* KNaZnTe₂ (I4̄m2, No. 119): GGA-PBEsol harmonic mean of the directional hole effective masses 0.530 mₑ, G_Hill 7.99 GPa, Young's modulus (Voigt–Reuss–Hill average) 21.24 GPa, elastic stiffness coefficient c11 42.10 GPa, elastic stiffness coefficient c12 12.83 GPa
* Ti3Ru4Cu (Pmmm): MACE-MPA-0 (machine-learned potential) G_Hill 109.3 GPa, Young's modulus (Voigt–Reuss–Hill average) 281.8 GPa, Voigt-Reuss-Hill Poisson ratio ν_VRH 0.288, longitudinal wave velocity of the polycrystalline aggregate 6.409 km/s, transverse acoustic velocity vT in polycrystalline form 3.495 km/s, Debye temperature from elastic wave velocities 479.5 K
* Na₂ZrAs₂ (P3̄m1, No. 164): r²SCAN E_f -0.79 eV atom⁻¹
* La₃Zn₂Ga (P4/mmm, No. 123), under biaxial strain of +1.5% in the (100) plane: HSE cell volume per atom 27.4 Å³/atom
* L12 MnNi3 (Pm-3m), +2% uniaxial strain along [110], other dimensions held: HSE lowest zone-center optical phonon frequency (negative if imaginary) 195.9 cm^-1
* Ca₃SiF₂ (Cmcm, No. 63): HSE (remark: without LO-TO splitting) highest phonon wavenumber at q = 0 (without LO–TO splitting) 447 cm^-1
* Mg2Cd3S3Se2 (R3m): r²SCAN electron effective mass 0.19 mₑ
* LaAlSeS (Pm, No. 6), under biaxial strain of +0.8% in the (001) plane: TASK theoretical band gap 1.02 eV
* Hf2TaW2N5 (P3m1), on the lattice of Ti2TaW2N5: r²SCAN theoretical band gap 0.00 eV
* Ta₂NbAsP₂ (Amm2, No. 38), uniaxial strain ε = -3% along [001]: GGA-PBEsol lowest zone-center optical phonon frequency (negative if imaginary) 139.4 cm^-1
* Ge₃C (R3̄m, No. 166), under biaxial strain of +2.4% in the (0001) plane: LAK theoretical band gap 0.00 eV
* La₆Sn₃O₂ (I4/mmm, No. 139): MACE-MPA-0 (machine-learned potential) incompressibility 51 GPa
* Sn3S5Se (P31m): HSE06+D3(BJ) elastic stiffness coefficient c13 16.00 GPa, elastic stiffness coefficient c33 39.15 GPa, elastic stiffness coefficient c44 13.49 GPa, Voigt-Reuss-Hill Poisson ratio ν_VRH 0.238
* baddeleyite-type NbNO, under biaxial strain of +0.5% in the (010) plane: HSE theoretical band gap 2.87 eV [observed: NbNO (P21/c): band gap 2.1 eV (film)]
* Sn₄Se₃S (Cm, No. 8): DFT-LDA (remark: doubtful: it includes the strain energy of another functional's geometry) E_f -0.32 eV atom⁻¹
* LaAlWO₆ (P312, No. 149): PET-OMAD-S+D3(BJ) (machine-learned potential) lowest zone-center optical phonon frequency (negative if imaginary) -151.5 cm^-1